Simulation summary

We ran LDA on Ge3Sb4 (P63/m) and found that its volume is 32.1 Å³/atom.
When GaP (P-6m2) is calculated with LDA (remark: doubtful: it includes the strain energy of another functional's geometry), the relative energy vs. the sphalerite-type polymorph is 491.6 meV/atom.
When alpha-cristobalite SiO2 (P41212) (+2% uniaxial strain along [001], other dimensions held) is calculated with Tersoff (force field) (remark: without LO-TO splitting), the ω_max(Γ) is 1227 cm⁻¹. Experiment gives unstrained SiO2 (P41212) a highest zone-centre phonon of 1196 cm⁻¹ (powder, infrared spectroscopy).
We ran AM05 on PbZnSSe (Pmm2) (remark: doubtful: it includes the strain energy of another functional's geometry) and found that its ΔHf is -0.41 eV per atom.
When MgInGa (I-4m2) is calculated with PBEsol, the volume is 23.8 Å³/atom.
We ran PBE on Sr5Co5In (P-6m2) and found that its net magnetic moment μ is 0.60 μB/atom.
We ran RPBE on ScGeSbTe4 (I-4m2) and found that its volume is 32.1 Å³/atom.
We ran PBEsol on In2Ga2SbBi3 (Pm) (-3.6% equibiaxial strain in (001)) and found that its theoretical energy gap is 0.00 eV.
We ran PW91 on MgZn3Cd2O6 (Cm) (-1% equibiaxial strain in (100)) and found that its orientationally averaged effective hole mass (harmonic average) is 0.431 mₑ, its strain energy per atom is 1.137 meV/atom and its average in-plane stress (tensile positive) is -1.404 GPa.
When HfSnO4 (P-4m2) (at a pressure of 15 GPa) is calculated with PBEsol, the volume is 10.5 Å³/atom.
When GeSc2TiO6 (R3) (biaxially strained by +2% in the (0001) plane, cell otherwise fixed) is calculated with PBEsol, the electron effective mass is 2.51 mₑ.
We ran LDA on GaGe2InTe5 (P3m1) (fixed ScGe2InTe5 cell) and found that its electronic density of states near the Fermi level (within about 0.2 eV) is 0.335 states/eV per atom.
When Pb4Zr2Sb2O13 (Imm2) (at a pressure of 6 GPa) is calculated with r2SCAN, the theoretical Eg^dir is 2.658 eV.
We ran revPBE on Mg3CdZn2Se6 (P3m1) and found that its electron effective mass is 0.14 mₑ.
When Zn2AsF (R3m) (at a pressure of 10 GPa) is calculated with PBEsol, the volume is 14.0 Å³/atom.
When CdZn3S3Se (R3m) (+2% equibiaxial strain in (0001)) is calculated with PBEsol, the frequency of the lowest Γ-point optical mode (negative values denote imaginary frequencies) is 62.75 cm⁻¹.
We ran PET-OMAD-S (machine-learned potential) on YH2Cl (P6/mmm) and found that its frequency of the lowest Γ-point optical mode (negative values denote imaginary frequencies) is 27.46 cm⁻¹.
We ran rigid-ion Morse (force field) on Zn2TiSiO6 (P4/mmm) and found that its volume is 10.1 Å³/atom.
When a sheet of GeS2 (-1.5% uniaxial strain in its plane, at right angles to a shortest lattice vector) is calculated with r2SCAN, the CBM depth below vacuum is 3.94 eV.
We ran r2SCAN on ZrTi3Si2Ge2 (Pmm2) (at a pressure of 8 GPa) and found that its electronic density of states near the Fermi level (within about 0.2 eV) is 0.500 states/eV per atom.
When AgCuAs2S2 (Pmn21) (-3% biaxial strain in the (010) plane, other dimensions held) is calculated with PBE, the mean nearest-neighbour (NN) spacing is 2.299 Å, the d_min(Cu–first shell) is 2.279 Å and the longest Cu bond length in the first coordination shell is 2.391 Å.
We ran HSE06 on La2MgSnO6 (Fm-3m) (at a pressure of 10 GPa) and found that its theoretical energy gap is 4.50 eV.
When CaPb2Zr3O9 (P4mm) is calculated with MACE-MPA-0+D3(BJ) (machine-learned potential), the ΔHf is -2.87 eV per atom.
When IrNi3GeSi3 (Pm) is calculated with PET-MAD-S 1.6 (machine-learned potential), the volume is 12.9 Å³/atom.
When Pb5Ge7 (P3) is calculated with LDA (remark: doubtful: it includes the strain energy of another functional's geometry), the ΔHf is 0.29 eV per atom.
We ran PET-OMat-S (machine-learned potential) on Cu3Au-type MnPt3 and found that its ΔHf is -0.37 eV per atom.
We ran PBEsol on RuCuAl2 (Amm2) (-3% biaxial strain in the (001) plane) and found that its electronic density of states near the Fermi level (within about 0.4 eV) is 0.334 states/eV per atom, its strain energy per atom is 16.43 meV/atom and its average in-plane stress (tensile positive) is -6.561 GPa.
When ReSSe (R3m) is calculated with MACE-MPA-0 (machine-learned potential) (remark: doubtful: it includes the strain energy of another functional's geometry), the ΔHf is -0.19 eV per atom.
We ran LDA on rutile NbO2 (P42/mnm) and found that its electronic density of states near the Fermi level (within about 0.2 eV) is 0.505 states/eV per atom.
We ran LDA on SnGe6Si (P3m1) and found that its volume is 23.7 Å³/atom.
We ran LDA on cubic perovskite YAlO3 (Pm-3m) (remark: doubtful: it includes the strain energy of another functional's geometry) and found that its ΔHf is -3.61 eV per atom. Experiment gives YAlO3 (perovskite, Pnma) a formation enthalpy of -1813.4 kJ/mol (298 K).
When Hf2ZrS6 (C2/m) (+1% equibiaxial strain in (001)) is calculated with HSE06@PBE, the theoretical energy gap is 1.74 eV.